DFT results

DFT (PBE) gives Ca2AuAlO4 (calcium gold aluminum oxide) (P4/mmm) a density ρ of 5.730 g/cm^3, an avg. NN distance r_NN of 2.176 angstrom, a lattice parameter a of 4.083 angstrom, a cell parameter along the c axis of 6.397 angstrom and an average distance from the Al site to its 4 nearest neighbors of 2.042 angstrom. PW91 gives Hf3TiAlSi3 (hafnium titanium aluminum silicide) (Pm) a DOS within ~0.2 eV of E_F of 0.421 states/eV per atom. DFT (r2SCAN) predicts that GeSi3O8 (C2) has a minimum first-shell distance around O of 1.611 angstrom and a d_max from O to its first coordination shell of 1.739 angstrom. PET-OMAD-S (machine-learned potential) predicts that ordered Mg0.75Zn0.25O (P4/mmm) (uniaxially strained by -3% along [001]) has a strain energy E_s of 6.842 meV/atom and a uniaxial stress (+ tensile, − compressive) of -8.017 GPa. PET-MAD-S 1.6+D3(BJ) (machine-learned potential) gives akimotoite (magnesium metasilicate) (R-3) a volume per atom of 9 Å³/atom. As measured, it has a volume of 8.75 Å³/atom (diffraction). DFT (PBE) predicts that In3BN4 (Cmc2_1) has a frequency of the lowest Γ-point optical mode (negative values denote imaginary frequencies) of 73.68 cm-1. vdW-DF gives ScCu3Se3 (scandium copper selenide) (R-3) (external pressure of 10 GPa) a direction-averaged hole mass m_h (harmonic mean) of 0.307 m₀. rSCAN gives intermetallic Fe3Ni2 (Fmmm) ((001) in-plane biaxial strain of +1%, no out-of-plane cell relaxation) a magnetic moment of 1.9 μB/atom. Experiment gives unstrained Fe0.6Ni0.4 (alloy, Fm-3m) a saturation moment per atom of 1.8 μB (experimental value quoted from Swartzendruber et al.).